Simulation summary

Compound & Space group & Case & lab value & Theory & Remark & Result \\
\hline
spinel Mg2VO4 & - & Ta replacing Mg, 1 in every 8 substituted & - & PBEsol+SOC & - & density of states within about 0.4 eV of the Fermi level 0.355 states/eV per atom; net spin moment of the cell 6.992 μB; largest spin moment on one atom 1.635 μB; largest orbital moment on one atom, in size 0.080 μB \\
Cd2SnS2Se & P3m1, No. 156 & - & - & HISS & - & computed band gap 0.6 eV \\
Hf5In2 & C2/m, No. 12 & (100) slab, film thickness 12.6 Å & - & GGA-PBEsol & - & work function 3.8 eV \\
Hf2PdCu & P4/mmm, No. 123 & Mo replacing Hf, 1 in every 16 substituted & - & r2SCAN+rVV10+SOC & - & density of states within about 0.4 eV of the Fermi level 0.756 states/eV per atom \\
Ir5Pt & Cmmm & - & - & HSEsol & - & density of states within about 0.2 eV of the Fermi level 0.771 states/eV per atom \\
anticotunnite Li2O & - & (010) slab, film thickness 6.2 Å & - & GGA-PBEsol & - & surface energy 0.8 J/m² \\
Ti5In4 & I4/mmm, No. 139 & - & - & GGA-PBEsol & without LO-TO splitting & highest zone-center phonon frequency 271 cm⁻¹ \\
WRh3 & P63/mmc & Nb substituting for Rh, 1 in 18 & - & r²SCAN & - & density of states within about 0.4 eV of the Fermi level 0.716 states/eV per atom \\
Ta3TiVC5 & I4mm, No. 107 & (110) slab, film thickness 8.7 Å & - & r²SCAN & - & density of states within about 0.2 eV of the Fermi level 0.375 states/eV per atom \\
Ti8MnFe5Pd2 & I4/mmm, No. 139 & - & - & r²SCAN & doubtful & net magnetic moment 0.1 μB per atom \\
α-RuP4 & P21/c & - & - & PET-MAD-S 1.6 (machine-learned potential) & - & formation energy -0.5 eV per atom \\
BaMnP2S8 & P-3 & Si substituting for P, 1 in 6 & - & r²SCAN & - & net spin moment of the cell 8 μB; largest spin moment on one atom 3.156 μB \\
InGaAl2N4 & P-42c, No. 112 & C replacing N, 1 in every 16 substituted & - & HSE & doubtful: a hybrid seldom loses a moment, so this one has probably kept a false state from its start & computed widest gap near the Fermi level 2.084 eV; computed gap between filled and empty levels 0.000 eV; net spin moment of the cell 0.000 μB; largest spin moment on one atom 0.000 μB \\
Ta2CSb2 & R-3m, No. 166 & atomically thin sheet, number of layers: 3 & - & HSE06+D3(BJ) & doubtful & work function 4.4 eV \\
β-TaNO & P2_1/c, No. 14 & (100) slab, film thickness 14.7 Å & bulk TaNO (P21/c): smallest direct gap 2.67 eV (powder, optical) & HSE & - & computed smallest direct gap 2.736 eV \\
SnGe4C & I-4m2, No. 119 & - & - & HSE & - & density of states within about 0.4 eV of the Fermi level 0.113 states/eV per atom \\
Ca2RuPt3Si4 & P-4m2, No. 115 & neutral Ru-on-Pt antisite (5-fold site), 30-atom supercell, elemental reference states & - & MS-B86bl & doubtful: it includes the strain energy of another functional's geometry & formation energy 1.4 eV \\
TiMo5IrAg & Pmm2, No. 25 & Mg replacing Ag, 1 in every 4 substituted & - & HSE & - & substitution energy -0.6 eV \\
FeCo2NiB4 & Pm & Cr substituting for Fe, 1 in 4 & - & BEEF-vdW & doubtful: it includes the strain energy of another functional's geometry & substitution energy 0.2 eV \\
NbCuSe2 & P6_3mc, No. 186 & (11-20) slab, film thickness 7.0 Å & - & GGA-PBEsol & - & work function 4.5 eV \\
Ba3Nb2CrO9 & P-3m1, No. 164 & - & - & r²SCAN & - & density 6.610 g/cm³; mean distance to the nearest neighbour 2.180 Å; lattice constant a 5.727 Å; lattice constant c 7.021 Å; mean distance from Nb to its 6 nearest neighbours 2.027 Å \\
HfZrZn2 & P4/mmm, No. 123 & Na replacing Zr, 1 in every 8 substituted & - & HSE & - & computed gap between filled and empty levels 0.000 eV \\
LiAlSe2 & I-42d, No. 122 & Ge replacing Al, 10% Ge doping & undoped LiAlSe2 (Pna21): band gap 3.6 eV (powder, optical band gap) & RS-DDH & - & computed widest gap near the Fermi level 1.808 eV; computed gap between filled and empty levels 1.195 eV; net spin moment of the cell 1 μB; largest spin moment on one atom 0.165 μB \\
CaPtAl & - & (100) film, about 7 Å thick & - & HISS+SOC & - & computed band gap 0.0 eV \\
BaAlP2O8 & P-3m1 & - & - & MS-PBEl & - & density of states within about 0.4 eV of the Fermi level 0.505 states/eV per atom \\
Pb4O2SBr2 & C2/m & - & - & r2SCAN+rVV10 & - & mean electron effective mass 0.27 electron masses \\
TiIrCoAl & P4mm, No. 99 & (110) slab, film thickness 10.6 Å & - & HSE03 & - & density of states within about 0.2 eV of the Fermi level 0.322 states/eV per atom \\
SrAu2SnSe3S & P1, No. 1 & - & - & r²SCAN & - & formation energy -0.8 eV per atom \\
Hf3TiS4 & Fmm2, No. 42 & - & - & v2-sregTM & - & density of states within about 0.4 eV of the Fermi level 0.164 states/eV per atom \\
MgCd4O5 & I4/m & - & - & optPBE-vdW & - & formation energy -1.5 eV per atom \\
CaCdPH & P6_3mc, No. 186 & (11-20) slab, film thickness 8.4 Å & - & GGA-PBEsol & - & surface energy 0.8 J/m² \\
Ca2Zn3 & Immm, No. 71 & (100) slab, film thickness 6.6 Å & - & HSE & doubtful: it includes the strain energy of another functional's geometry & surface energy 0.8 J/m² \\